Simulation summary

## orthorhombic Si2B2O7 in Pmn21
r2SCAN results
ω_max(Γ) without LO-TO splitting: 1363 1/cm
intensity of the strongest IR band in the 770–1250 cm⁻¹ region relative to the total IR intensity at all frequencies: 20 %
IIR of the most intense line in the range 770–1250 cm⁻¹: 2053 km/mol per formula unit
total IR intensity per unit volume between 770 and 1250 cm⁻¹: 46.94 km/mol per Å³
wavenumber of the most intense infrared band in the 770–1250 cm⁻¹ region: 1116 1/cm

## monoclinic LaSmTa2O8 in C2
r2SCAN results
ω_max(Γ) without LO-TO splitting: 811 1/cm
Raman efficiency of the most intense line between 120 and 400 cm⁻¹: 170.1 10⁻⁹ per cm and steradian
integrated intensity of the strongest Raman peak between 120 and 400 cm⁻¹ relative to the whole spectrum: 19 %
Raman efficiency summed over all non-longitudinal modes between 120 and 400 cm⁻¹: 429.9 10⁻⁹ per cm and steradian

## tetragonal ScCo2B2 in I4/mmm
r2SCAN results
ω_max(Γ) without LO-TO splitting: 596 1/cm
frequency of the lowest-lying optical mode: 230 1/cm
phonon ω_rms: 391 1/cm

## Si2OS3 in P-4n2
r2SCAN results
ω_max(Γ) without LO-TO splitting: 1116 1/cm
frequency of the most intense Raman mode in the 120–400 cm⁻¹ range: 389 1/cm
Raman efficiency of the most intense line between 120 and 400 cm⁻¹: 434.1 10⁻⁹ per cm and steradian
integrated intensity of the strongest Raman peak between 120 and 400 cm⁻¹ relative to the whole spectrum: 40 %
Raman efficiency summed over all non-longitudinal modes between 120 and 400 cm⁻¹: 924.4 10⁻⁹ per cm and steradian

## triclinic OsN3F2 in P-1
r2SCAN+rVV10 results
ω_max(Γ) without LO-TO splitting: 2209 1/cm
Raman efficiency of the most intense line between 120 and 400 cm⁻¹: 185.9 10⁻⁹ per cm and steradian
integrated intensity of the strongest Raman peak between 120 and 400 cm⁻¹ relative to the whole spectrum: 6 %
Raman efficiency summed over all non-longitudinal modes between 120 and 400 cm⁻¹: 407.1 10⁻⁹ per cm and steradian

## monoclinic calcium metavanadate (CaV2O6) in C2/m
r2SCAN results
ω_max(Γ) without LO-TO splitting: 937 1/cm
Raman efficiency of the most intense line between 120 and 400 cm⁻¹: 1231.7 10⁻⁹ per cm and steradian
integrated intensity of the strongest Raman peak between 120 and 400 cm⁻¹ relative to the whole spectrum: 22 %
Raman efficiency summed over all non-longitudinal modes between 120 and 400 cm⁻¹: 3543.6 10⁻⁹ per cm and steradian
experiment: highest zone-centre phonon = 958 cm⁻¹ (powder, Raman spectroscopy)

## orthorhombic Y5Ga2Pb13 in Pmm2
r2SCAN results
ω_max(Γ) without LO-TO splitting: 163 1/cm
frequency of the lowest-lying optical mode: 11 1/cm
ν(Y) for oscillation in unison with its own images: 112 1/cm

## tetragonal Hf4Ni4Ga2SbAs in I-4
r2SCAN results
ω_max(Γ) without LO-TO splitting: 258 1/cm

## Li3UN3 in Pm-3m
r2SCAN results
ω_max(Γ) without LO-TO splitting: 542 1/cm
strength of the most intense infrared absorption line normalised to the summed strength of all lines: 58 %
maximum IR mode intensity: 8897 km/mol per formula unit
total IR intensity per unit volume: 184.82 km/mol per Å³
frequency of the most intense IR-active mode: 542 1/cm

## SiO2 in R-3c
r2SCAN results
ω_max(Γ) without LO-TO splitting: 1190 1/cm
intensity of the strongest IR band in the 770–1250 cm⁻¹ region relative to the total IR intensity at all frequencies: 26 %
IIR of the most intense line in the range 770–1250 cm⁻¹: 713 km/mol per formula unit
total IR intensity per unit volume between 770 and 1250 cm⁻¹: 64.02 km/mol per Å³
wavenumber of the most intense infrared band in the 770–1250 cm⁻¹ region: 1055 1/cm
experiment: SiO2 (P42/mnm): highest zone-centre phonon = 966.2 cm⁻¹ (Raman)

## orthorhombic zinc hydride (ZnH2) in Cmce
r2SCAN+rVV10 results
remark: relaxed again to an a axis 10% shorter than its try's
ω_max(Γ) without LO-TO splitting: 1602 1/cm

## 3R-copper indium oxide
r2SCAN+U results
ω_max(Γ) without LO-TO splitting: 665 1/cm
strength of the most intense infrared absorption line normalised to the summed strength of all lines: 62 %
maximum IR mode intensity: 1086 km/mol per formula unit
total IR intensity per unit volume: 31.99 km/mol per Å³
frequency of the most intense IR-active mode: 377 1/cm
experiment: highest zone-centre phonon = 678 cm⁻¹ (3-layer polytype, powder, Raman)

## hexagonal YHf2N in P63/mmc
r2SCAN results
ω_max(Γ) without LO-TO splitting: 475 1/cm
frequency of the lowest-lying optical mode: 26 1/cm
ν(Y) for oscillation in unison with its own images: 89 1/cm

## orthorhombic Dy2Ni3B6 in Cmmm
r2SCAN results
ω_max(Γ) without LO-TO splitting: 939 1/cm
frequency of the lowest-lying optical mode: 122 1/cm
phonon ω_rms: 458 1/cm

## orthorhombic BaSrCuO3 in Imm2
r2SCAN+U results
ω_max(Γ) without LO-TO splitting: 493 1/cm
strength of the most intense infrared absorption line normalised to the summed strength of all lines: 21 %
maximum IR mode intensity: 722 km/mol per formula unit
total IR intensity per unit volume: 36.89 km/mol per Å³
frequency of the most intense IR-active mode: 314 1/cm

## monoclinic Bi17As2 in C2/m
r2SCAN+rVV10 results
ω_max(Γ) without LO-TO splitting: 152 1/cm